Q: What does vdW-DF-cx give for Zr2S3Se (#42) (at 16 GPa)?
A: The D(E) averaged from about 0.2 eV below to about 0.2 eV above E_F is 0.439 states/eV per atom.

Q: What does r²SCAN give for Li4UO5 (#87) (+1.5% biaxial strain in the (001) plane)?
A: The volume is 10 A^3/atom.

Q: What does GGA-PBEsol give for Ti3Pd5 (#123) (+2.4% uniaxial strain along [100])?
A: The D(E) averaged from about 0.2 eV below to about 0.2 eV above E_F is 0.701 states/eV per atom, the strain energy is 1.077 meV atom⁻¹ and the uniaxial tensile stress (negative in compression) is 0.638 GPa.

Q: What does r²SCAN+D3(BJ) give for NbPt2Se6 (#12)?
A: The crystallographic density D_x is 7.781 g cm⁻³, the mean NN distance is 2.523 Å, the cell parameter a is 12.13 Å, the b is 3.655 Å, the c is 10.27 Å and the interaxial angle β in the conventional cell is 116.3 degrees.

Task: estimate the MACE-MPA-0 (machine-learned potential) result for Mn3Pt (#115) (+3% biaxial strain in the (100) plane) (remark: doubtful).
Answer: volume 14 A^3/atom
Experimentally, unstrained Mn3Pt (Pm-3m) has a volume of 14.08 Å³/atom (diffraction).

Q: What does mBEEF give for H2TeAsF5 (P21) (remark: doubtful)?
A: The harmonic average of the effective mass of holes over crystal directions is 2.609 m_e.

Q: What does r²SCAN give for Zr8Zn4InGa3 (Immm) (-1.5% biaxial strain in the (010) plane)?
A: The cell parameter a is 6.008 Å, the b is 8.078 Å, the c is 12.31 Å, the crystallographic density D_x is 7.313 g cm⁻³, the mean NN distance is 2.921 Å and the shortest bond length from Zr to its first coordination sphere is 2.900 Å.

Task: estimate the GGA-PBEsol result for FeCo5Al2 (#139).
Answer: volume 11 A^3/atom

Q: What does r²SCAN+D3(BJ) give for W2ReSSe5 (#8)?
A: The crystallographic density D_x is 9.078 g cm⁻³, the mean NN distance is 2.461 Å, the cell parameter a is 5.669 Å, the b is 9.769 Å, the c is 6.727 Å and the interaxial angle β in the conventional cell is 105.6 degrees.

Q: What does HSEsol+SOC give for TaIr (#51)?
A: The calculated energy gap is 0.0 eV.

Q: What does LDA give for Ba2SrIn3Ge3H3 (R3) (on the lattice of Ba2SrIn3Sn3H3)?
A: The calculated energy gap is 0.2 eV.

Q: What does SevenNet-l3i5 (machine-learned potential) give for FeCo3 (#59) (at 7.5 GPa)?
A: The volume is 10 A^3/atom.

Q: What does HSE give for Si5Ge6C (#156) (+1.5% uniaxial strain along [0001])?
A: The calculated energy gap is 0.0 eV.

Q: What does RPA@r²SCAN give for PbGeTeO6 (#149)?
A: The formation energy per atom is -1.5 eV per atom.

Task: estimate the r²SCAN result for ZrAgSn (#139) (on the lattice of ZrAgGe).
Answer: D(E) averaged from about 0.2 eV below to about 0.2 eV above E_F 0.265 states/eV per atom

Task: estimate the AM05 result for RePdO4 (#14).
Answer: D(E) averaged from about 0.4 eV below to about 0.4 eV above E_F 0.461 states/eV per atom

Q: What does r²SCAN give for CsBe4Sb3 (#123)?
A: The formation energy per atom is 0.0 eV per atom.

Q: What does HSE06+D3 give for rhombohedral Se (R-3) (remark: doubtful: two programs disagree under rev-vdW-DF2)?
A: The calculated energy gap is 2.4 eV.
When it is measured, the band gap is 1.9 eV (rhombohedral (Se6 rings)).

Q: What does HSE give for Lu2FeGaC (P4/mmm)?
A: The lowest ω_opt(Γ) (< 0 if imaginary) is 44.57 cm⁻¹.

Q: What does GGA-PBEsol give for Na2TiF6 (#162)?
A: The stiffness matrix element C33 is 78.48 GPa, the stiffness matrix element C44 is 33.14 GPa, the Poisson's ratio (Hill) is 0.270, the polycrystalline longitudinal sound velocity is 5.186 km s⁻¹, the transverse elastic wave velocity in the polycrystal is 2.909 km s⁻¹ and the Θ_D (elastic) is 410.4 K.

Q: What does PET-OMat-S (machine-learned potential) give for Lu3Co2Zn (#123)?
A: The G_H is 40.02 GPa, the VRH Young's modulus is 101.7 GPa, the stiffness matrix element C11 is 136.9 GPa, the stiffness matrix element C12 is 56.82 GPa, the stiffness matrix element C13 is 47.86 GPa and the stiffness matrix element C33 is 97.87 GPa.

Task: estimate the HSE06+D3(BJ) result for Sn5S6Te4 (#156) (+1.6% biaxial strain in the (0001) plane, other dimensions held).
Answer: D(E) averaged from about 0.4 eV below to about 0.4 eV above E_F 0.126 states/eV per atom

Task: estimate the r²SCAN+rVV10 result for Sn3STe2 (#8).
Answer: calculated E_g (direct) 0.152 eV

Task: estimate the MACE-MPA-0 (machine-learned potential) result for Ca2Co2SiN (#71) (-1% biaxial strain in the (010) plane).
Answer: strain energy 1.417 meV atom⁻¹ and average of the two in-plane principal stresses (tension taken as positive) -1.429 GPa